DFT results

According to GGA-PBEsol, orthorhombic InGa₂AlSb₄ (Pmm2) (at 4 GPa) (remark: without LO-TO splitting) has an ω_max(Γ) of 343 1/cm.
Measurements on Si0.5Ge0.5 (diamond-type random alloy, Fd-3m) find a highest zone-centre phonon of 490 cm⁻¹ (film, 300 K, Raman scattering). According to LDA, SiGe (R-3m) (+3% biaxial strain in the (10-10) plane) (remark: without LO-TO splitting) has an ω_max(Γ) of 470 1/cm.
According to PET-MAD-S 1.6 (machine-learned potential), orthorhombic RuCuAl₄ (Cmmm) (remark: without LO-TO splitting) has an ω_max(Γ) of 412 1/cm.
When ZrTiO4 (zirconium titanate, Zr/Ti disordered, Pbcn) is measured, the highest zone-centre phonon is 790 cm⁻¹ (powder, Raman spectroscopy). According to GGA-PBEsol, cubic ZrTiO₄ (zirconium titanate) (F4̄3m) (remark: without LO-TO splitting) has an ω_max(Γ) of 972 1/cm.
At the EAM (force field) level, Fe2Ni (Cmme) (remark: without LO-TO splitting) shows an ω_max(Γ) of 372 1/cm.
According to PET-OMAD-S (machine-learned potential), trigonal InGaSb₂ (P3m1) (at 3 GPa) (remark: without LO-TO splitting) has an ω_max(Γ) of 214 1/cm.
At the EAM (force field) level, rhombohedral NiCu₂Al (R3̄m) (remark: without LO-TO splitting) shows an ω_max(Γ) of 283 1/cm.
According to MACE-MPA-0 (machine-learned potential), monoclinic Ga₂AlAs₃ (Cm) (remark: without LO-TO splitting) has an ω_max(Γ) of 329 1/cm.
In experiments on MoSSe (Janus 2H-type monolayer, P3m1), the highest zone-centre phonon is 444 cm⁻¹ (monolayer, 10 K, Raman). At the GFN1-xTB (tight binding) level, MoSSe (P-6m2) (+4.5% shear strain between [11-20] and [1-100]) (remark: without LO-TO splitting) shows an ω_max(Γ) of 390 1/cm.
According to SevenNet-l3i5 (machine-learned potential), orthorhombic LiCuO (Cmme) (remark: without LO-TO splitting) has an ω_max(Γ) of 705 1/cm.
At the MACE-MPA-0 (machine-learned potential) level, trigonal HgSiNBi (P3m1) (remark: without LO-TO splitting) shows an ω_max(Γ) of 727 1/cm.
At the vdW-DF2 level, trigonal PbZnSSe (P3m1) (remark: without LO-TO splitting) shows an ω_max(Γ) of 270 1/cm.
At the GGA-PBE level, cubic In₄As₃P (P4̄3m) (under biaxial strain of +2.4% in the (001) plane) (remark: doubtful: differences from other cells or methods may come from unequal k-meshes, smearings or other settings; without LO-TO splitting) shows an ω_max(Γ) of 271 1/cm.
According to MACE-MPA-0+D3(BJ) (machine-learned potential), In3GaP4 (P-43m) (-1% uniaxial strain along [110]) (remark: without LO-TO splitting) has an ω_max(Γ) of 331 1/cm.
Experiment gives Si3N4 (P63/m) a highest zone-centre phonon of 1047 cm⁻¹ (Raman). According to GGA-PBE, willemite-II silicon nitride (remark: without LO-TO splitting) has an ω_max(Γ) of 906 1/cm.
Experimentally, GaS (3R rhombohedral R-3m) has a highest zone-centre phonon of 362 cm⁻¹ (film, Raman). According to SevenNet-0+D3(BJ) (machine-learned potential), rhombohedral GaS (gallium(II) sulfide) (R3̄m) (remark: without LO-TO splitting) has an ω_max(Γ) of 337 1/cm.
At the SevenNet-0 (machine-learned potential) level, tetragonal Hf₂Nb₃N₅ (I4/mmm) (remark: without LO-TO splitting) shows an ω_max(Γ) of 586 1/cm.
According to PET-MAD-S 1.6 (machine-learned potential), rhombohedral LiSbS₂ (R3̄m) (lattice fixed to that of LiSbSe₂) (remark: without LO-TO splitting) has an ω_max(Γ) of 251 1/cm.
At the MACE-MPA-0 (machine-learned potential) level, tetragonal Na₃SeS₂ (P4/mmm) (remark: without LO-TO splitting) shows an ω_max(Γ) of 235 1/cm.
At the MACE-MPA-0 (machine-learned potential) level, monoclinic ScLuTa₂O₈ (P2) (remark: without LO-TO splitting) shows an ω_max(Γ) of 796 1/cm.
According to GGA-PBEsol, rhombohedral NaNbS₃ (R3c) (remark: without LO-TO splitting) has an ω_max(Γ) of 459 1/cm.
According to MACE-MPA-0 (machine-learned potential), rhombohedral ZnSiN₂ (zinc silicon nitride) (R3m) (under biaxial strain of +1% in the (0001) plane) (remark: without LO-TO splitting) has an ω_max(Γ) of 956 1/cm.
At the WC level, rhombohedral MgZnO₂ (R3m) (under biaxial strain of +1% in the (0001) plane) (remark: without LO-TO splitting) shows an ω_max(Γ) of 540 1/cm.
As measured, unstrained GaAs (F-43m) has a highest zone-centre phonon of 267.5 cm⁻¹ (zone-centre TO phonon). According to GGA-PBE, GaAs (gallium arsenide) (under uniaxial strain of -2% in the [001] direction) (remark: without LO-TO splitting) has an ω_max(Γ) of 260 1/cm.
According to GGA-PBE, tetragonal Pb₂ZrTiO₆ (PZT 50/50) (P4/mmm) (remark: without LO-TO splitting) has an ω_max(Γ) of 707 1/cm.
At the PET-OMAD-S (machine-learned potential) level, Sn3Ge4Si5 (P3m1) (remark: without LO-TO splitting) shows an ω_max(Γ) of 438 1/cm.
At the PET-OMat-S (machine-learned potential) level, Pb2AsVO6 (P4/mmm) (remark: without LO-TO splitting) shows an ω_max(Γ) of 493 1/cm.
At the PET-OMAD-S (machine-learned potential) level, Sn3SeTe2 (P-3m1) (-2.25% biaxial strain in the (0001) plane, other dimensions held) (remark: without LO-TO splitting) shows an ω_max(Γ) of 146 1/cm.
According to GFN1-xTB (tight binding), cubic Zr₂CuSe₄ (Fd3̄m) (remark: without LO-TO splitting) has an ω_max(Γ) of 249 1/cm.
According to SevenNet-l3i5 (machine-learned potential), rhombohedral Mn₃ISn₂N (R3m) (remark: doubtful: it relaxed to a cell whose proportions differ from the given one's by over 8%; without LO-TO splitting) has an ω_max(Γ) of 780 1/cm.
At the PW91 level, B2 YRh (Pm3̄m) (at 8 GPa) (remark: without LO-TO splitting) shows an ω_max(Γ) of 168 1/cm.
At the PBE+D3(BJ) level, monoclinic HfZr₃S₂Se₆ (Pm) (remark: without LO-TO splitting) shows an ω_max(Γ) of 309 1/cm.